Computed values

| Compound | Symmetry | Case | expt. | Theory | Computed direct gap E_g,dir [eV] |
|---|---|---|---|---|---|
| cadmium zinc sulfide CdZn5S6 | P3m1, #156 | - | - | hybrid DFT (HSE06) | 2.901 |
| zincblende ZnS | - | -0.5% biaxial strain in the (111) plane | unstrained ZnS (zincblende, F-43m): band gap = 3.66 eV (300 K) | MS2 | 2.512 |
| 1T-SnSSe | - | -0.5% biaxial strain in the (0001) plane | - | DFT (LDA) | 1.077 |
| ordered W0.75Mo0.25S2 | P-6m2, #187 | +0.5% uniaxial strain along [1-100] | W0.75Mo0.25S2 (alloy, P63/mmc): band gap = 2.27 eV (1 layer, 300 K, scanning tunnelling spectroscopy) | optB86b-vdW | 1.484 |
| ordered In0.5Ga0.5Se | P-3m1, #164 | - | - | PBE+D3(BJ) | 0.404 |
| yttrium aluminum oxide YAlO3 | R-3, #148 | at 4.5 GPa | - | hybrid DFT (HSE06) | 6.591 |
| MgSiN2 | P3m1, #156 | +0.5% biaxial strain in the (0001) plane | MgSiN2 (Pna21): smallest direct gap = 6.35 eV (film, optical transmittance) | GW (G0W0 from PBE) | 2.706 |
| monoclinic Li2CO3 | - | -1.5% biaxial strain in the (100) plane | unstrained Li2CO3 (C2/c): optical gap = 7.5 eV (roughly, between 7.1 and 7.6 eV by the onset's assumed shape, at 295 K, by reflection electron energy loss spectroscopy) | DFT (PBE) | 5.226 |
| CTi3O8 | R3m | - | - | HSEsol | 4.387 |
| AlOCl | - | sheet | - | hybrid DFT (HSE06) | 7.619 |
| AsNbO4 | Pna21 | +0.8% uniaxial strain along [001] | - | DFT (PBEsol) | 2.891 |
| strontium hafnium oxide SrHfO3 | P4/mbm, #127 | - | SrHfO3 (Pnma): band gap = 6.1 eV (film, spectroscopic ellipsometry) | DFT (PBEsol) | 3.806 |